* barium molybdenum arsenide (BaMo<sub>2</sub>As<sub>2</sub>) in I4/mmm, #139: PBE frequency of the lowest Γ-point optical mode (negative values denote imaginary frequencies) 78.97 cm-1
* intermetallic Be<sub>3</sub>MnAu<sub>3</sub>Hg in R3, #146, +3% biaxial strain in the (0001) plane: PBEsol (remark: doubtful) E<sub>strain</sub> 13.87 meV per atom
* LiBiO<sub>3</sub> (lithium bismuthate) in R-3c, #167: LDA (VWN) computed electronic band gap 0.5 eV; vs experiment: LiBiO3 (Pccn): optical gap = 1.8 eV (diffuse reflectance)
* WN (tungsten mononitride) in P6<sub>3</sub>/mmc, #194, -1.5% biaxial strain in the (0001) plane: PBE near-Fermi-level density of states (DOS, window half-width ≈ 0.2 eV) 0.318 states/eV per atom, E<sub>strain</sub> 12.45 meV per atom, half-trace of the in-plane stress tensor (compression negative) -12.50 GPa
* SnGeSe4, sheet: HSE06@PBE computed minimum direct band gap 0.894 eV
* intermetallic Ag<sub>3</sub>Cu<sub>4</sub>Al<sub>3</sub> in P3m1, #156: EAM (force field) (remark: without LO-TO splitting) maximum zone-center phonon frequency (no LO-TO splitting) 278 cm-1
* strontium zirconium lanthanum oxide (Sr<sub>2</sub>ZrLaO<sub>6</sub>) in Fm-3m, #225: LDA formation enthalpy -3.2 eV/atom
* silver scandium sulfide (AgScS<sub>2</sub>) in R3m, #160: PET-OMat-S (machine-learned potential) frequency of the lowest Γ-point optical mode (negative values denote imaginary frequencies) 21.06 cm-1
* lanthanum scandium aluminum oxide (La<sub>2</sub>ScAlO<sub>6</sub>) in P4/mmm, #123, at 4.5 GPa: r2SCAN computed electronic band gap 3.4 eV
* copper indium scandium oxide (Cu<sub>2</sub>InScO<sub>4</sub>) in P-3m1, #164, -0.75% biaxial strain in the (11-20) plane: PBE unit cell dimension a 3.289 angstrom, c lattice constant 11.50 angstrom, density 5.370 g/cc, mean nearest-neighbor separation 1.916 angstrom, min. Cu–1NN distance 1.829 angstrom, maximum first-shell bond length around copper 1.847 angstrom
* sodium vanadium oxide (NaV<sub>2</sub>O<sub>5</sub>) in Cmcm, #63: PBEsol formation enthalpy -2.4 eV/atom
* TiSiC<sub>2</sub> in P3m1, #156, -2.4% uniaxial strain along [1-100]: PBE average Poisson strain 0.609 %
* ordered In<sub>0.5</sub>Ga<sub>0.5</sub>N in R-3m, #166: HSE06@PBE computed minimum direct band gap 1.472 eV; vs experiment: In0.5Ga0.5N (alloy, wurtzite, P63mc): band gap = 1.75 eV (film, 295 K, optical absorption)
* ordered LiTa<sub>0.5</sub>Nb<sub>0.5</sub>O<sub>3</sub> in R3, #146, -2% uniaxial strain along [0001]: HSE06@PBE computed electronic band gap 5.5 eV
* intermetallic CoFe in Imma, #74, +1.6% biaxial strain in the (001) plane, other dimensions held: PBEsol mean nearest-neighbor separation 2.423 angstrom, min. Co–1NN distance 2.423 angstrom, maximum first-shell bond length around cobalt 2.832 angstrom
* WP (tungsten phosphide) in P6<sub>3</sub>/mmc, #194: PBE volume per atom 18 Å³ per atom; vs experiment: WP (Pnma): volume = 14.39 Å³/atom (diffraction)